PbNb$_2$S$_6$ [P-31m, #162] by r²SCAN (remark: doubtful: the gap is so narrow that the bands may be crossed or inverted) → calculated min. direct gap 0.205 eV
Ta [Im-3m, #229], +1% biaxial strain in (111), no Poisson relaxation by HSE → average DOS within approximately ±0.2 eV of the Fermi level 1.090 states/eV per atom, mean Fermi speed 6.912 10⁵ m/s, strain energy per atom 4.522 meV atom⁻¹, average in-plane stress (σ$_{xx}$ + σ$_{yy}$)/2 (tensile > 0) 3.985 GPa
CuSn$_2$As$_3$ [Cc, #9], shear strain of +3% between the [100] and [010] directions by SOGGA11 → calculated bandgap 0.0 eV
Mg2In3MnS8 [R-3m], at 1 GPa by HSE → calculated bandgap 0.0 eV
TiPdGe [P-62m, #189], uniaxial strain ∥ [0001]: +0.8% by optB88-vdW → average DOS within approximately ±0.2 eV of the Fermi level 0.568 states/eV per atom
Ti3Si4C7 [R3m], at 4.5 GPa by r²SCAN → lattice parameter a 3.142 Å, unit cell dimension c 55.28 Å, density ρ 3.585 g/cc, mean NN distance 1.914 Å, shortest center-to-vertex distance in the Si coordination polyhedron 1.870 Å, distance from Si to its farthest first-shell neighbor 1.913 Å
Fe$_2$Pd$_3$Pt$_2$Ni [Amm2, #38], uniaxial strain ∥ [010]: -3% by SOGGA → net magnetization 1.0 μ_B/atom
Ga$_3$Te$_4$ [C2/m, #12] by rMS-RPBEl → average DOS within approximately ±0.2 eV of the Fermi level 0.241 states/eV per atom
Y$_4$HfZr$_3$O$_{14}$ [R-3m, #166] by r²SCAN → volume per atom 13 A^3/atom
HfTiGe$_2$O$_8$ [I-4, #82], (001) in-plane biaxial strain of -1.6% by r²SCAN → strain component in the direction normal to (001) 1.547 %
MgSc$_2$SiSe$_6$ [R-3, #148] by r²SCAN → direction-averaged hole mass m$_h$ (harmonic mean) 0.256 m_e
TiNbGaC [P-6m2] by r²SCAN → second-order elastic constant C$_{33}$ 289.9 GPa, second-order elastic constant C$_{44}$ 130.6 GPa, VRH Poisson's ratio 0.226, polycrystalline P-wave velocity 7.038 km/s, transverse acoustic velocity v$_T$ in polycrystalline form 4.186 km/s, Debye characteristic temperature from elastic data 573.2 K
Sn$_2$Cd$_2$S$_3$Se [Pmm2, #25] by MACE-MPA-0 (machine-learned potential) → volume per atom 31 A^3/atom
TiTaW$_3$ [Fmm2, #42] by r²SCAN → lattice parameter a 3.196 Å, b 4.547 Å, unit cell dimension c 22.51 Å, density ρ 15.84 g/cc, mean NN distance 2.735 Å
HfPt$_2$Se$_6$ [C2/m, #12] by rev-vdW-DF2 → volume per atom 23 A^3/atom
Ba$_2$La$_2$Cu$_2$Se$_3$S$_3$ [Pm, #6], (001) in-plane biaxial strain of +4.5% by HSE → lattice parameter a 9.377 Å, b 4.392 Å, unit cell dimension c 8.861 Å, density ρ 4.734 g/cc, mean NN distance 2.707 Å, shortest center-to-vertex distance in the Cu coordination polyhedron 2.311 Å
C4H4TlI3N2 [P-1] by optB88-vdW → calculated min. direct gap 1.844 eV
CoIn$_2$PbO$_6$ [R3, #146] by CHGNet 0.3.0 (machine-learned potential) → volume per atom 13 A^3/atom
MgCuP [P4/nmm, #129] by GGA-PBEsol (remark: doubtful: the gap is so narrow that the bands may be crossed or inverted) → calculated bandgap 0.1 eV
HfV2C2 [Imm2] by GGA-PBEsol → average DOS within approximately ±0.4 eV of the Fermi level 0.591 states/eV per atom, E − E(Immm ordering) 174.8 meV atom⁻¹
cubic RbMnCl$_3$ by DSH → calculated bandgap 7.1 eV
IrNi6Au [P4/mmm] by r²SCAN → volume per atom 12 A^3/atom
WS$_2$ [P-6m2, #187], at 2 GPa by GFN1-xTB (tight binding) (remark: doubtful: it relaxed to a cell whose proportions differ from the given one's by over 8%) → calculated min. direct gap 2.220 eV [experiment: WS2 (P63/mmc) at ambient pressure: smallest direct gap = 1.97 eV (spectroscopic ellipsometry)]
CSe2 [R-3c], at 1 GPa by DD-r2SCANH → threshold energy for strong absorption (10 per micrometer) 4.052 eV, reflectance (589 nm) 16.77 %, index of refraction n for 589 nm light 2.387, extinction coefficient at 589 nm 0.000, index of refraction n for 193 nm light 0.499, extinction coefficient at 193 nm 1.383